Computed values

DFT-PBEsol predicts that Nb2VAu [Ama2] (on the lattice of Nb2VRh) has a net magnetic moment μ of 0.23 μB/atom. DFT-PBEsol gives CsLiMgS2 [C2/m] a cell volume per atom of 24.4 A^3/atom. DFT-HSE06 predicts that HgBiOSe [C2] (on the lattice of HgBiOS) has a calculated energy gap of 1.63 eV. DFT-PBEsol predicts that 8H-ZnS (-2.4% biaxial strain in the (10-10) plane) has a lowest optical-branch frequency at the BZ center (negative for an imaginary mode) of 31.52 cm⁻¹. GAM predicts that Tl2Se3 [C2/c] has a density of states within about 0.2 eV of the Fermi energy of 0.449 states/eV per atom. SCAN predicts that LaCuP [P63/mmc] has a calculated energy gap of 0.00 eV. DFT (LDA) gives RbBiSTe [R3m] (remark: doubtful) a harmonic mean of the directional hole effective masses of 0.804 m0. DFT-r2SCAN gives Ti3RuAg4 [P4/mmm] (on the lattice of Ti3RuPd4) a net magnetic moment μ of 0.07 μB/atom. PET-MAD-S 1.6+D3(BJ) (machine-learned potential) gives ZnSnPAs [I212121] a Voigt–Reuss–Hill shear modulus of 36.13 GPa, a Hill Young's modulus E_H of 91.26 GPa, a highest phonon frequency at q = 0 for the cell used in the calculation of 327.1 cm⁻¹, a Poisson's ratio (Voigt–Reuss–Hill average) of 0.263, an isotropic aggregate V_P of 4.687 km s⁻¹ and an aggregate shear-wave velocity V_S of 2.658 km s⁻¹. optPBE-vdW gives TiSn3S5Se3 [P3m1] a ΔH_f of -0.64 eV per atom. MACE-MPA-0 (machine-learned potential) gives ScAsTe [P4/nmm] a lowest optical-branch frequency at the BZ center (negative for an imaginary mode) of -27.28 cm⁻¹. DFT-r2SCAN predicts that NbW4Mo [C2/m] (at 4 GPa) has a density of states within about 0.2 eV of the Fermi energy of 0.373 states/eV per atom. r2SCAN+D4 gives zircon-type LuPO4 [I41/amd] (+3% uniaxial strain along [001]) an elastic strain energy of 9.678 meV/atom and an axial stress under uniaxial loading (tensile positive) of 8.808 GPa. DFT-HSE06 gives ordered CdS0.2Te0.8 [I-4] a cell length a of 10.15 Å, a c-axis length of 6.425 Å, a calculated density of 5.541 g/cc, a mean nearest-neighbour distance of 2.702 Å, a minimum first-shell distance around Te of 2.827 Å and a longest Te–X distance (X = first-shell neighbor) of 2.848 Å. DFT (LDA) gives In2NAs [P3m1] (+3% biaxial strain in the (10-10) plane) a density of states within about 0.2 eV of the Fermi energy of 0.203 states/eV per atom, an elastic strain energy of 15.18 meV/atom and an average in-plane normal stress (+ tensile, − compressive) of 3.723 GPa. DFT-r2SCAN gives Sn3Pb5O12 [P1] an average distance from Sn to its 6 nearest neighbors of 2.269 Å. MACE-MPA-0 (machine-learned potential) predicts that Y2Pt3Zn [R-3m] (remark: without LO-TO splitting) has a maximum zone-center phonon frequency (no LO-TO splitting) of 231 cm⁻¹. Experiment gives HfSi2 (Cmcm) a volume of 16.23 Å³/atom (diffraction). DFT (LDA) gives ZrSi2-type HfSi2 a cell volume per atom of 15.6 A^3/atom. PET-OMAD-S (machine-learned potential) gives Ag2HgSbTe4 [I-42m] (remark: without LO-TO splitting) a maximum zone-center phonon frequency (no LO-TO splitting) of 154 cm⁻¹. PET-MAD-S 1.6 (machine-learned potential) predicts that TiNbGeC [P63mc] has a Voigt–Reuss–Hill shear modulus of 94.18 GPa, a Hill Young's modulus E_H of 234.4 GPa, a C11 of 256.8 GPa, a C12 of 90.78 GPa, a C13 of 112.7 GPa and a C33 of 229.8 GPa. Experiment gives YVO4 (tetragonal, I41/amd) a refractive index of 2.1 (single crystal, average index). HSE06+BSE gives scheelite-type YVO4 [I41/a] a binding energy of the first direct exciton of 0.996 eV, a lowest optically allowed excitonic transition energy of 3.850 eV and an index of refraction at 589 nm (excitons included) of 2.281. LAK gives LuZnAsO [P4/nmm] a calculated energy gap of 1.68 eV. DFT-HSE06 gives HfPt2 [Fmmm] a cell volume per atom of 17.2 A^3/atom. WC gives YIn5O9 [Cm] a harmonic mean of the directional hole effective masses of 1.287 m0.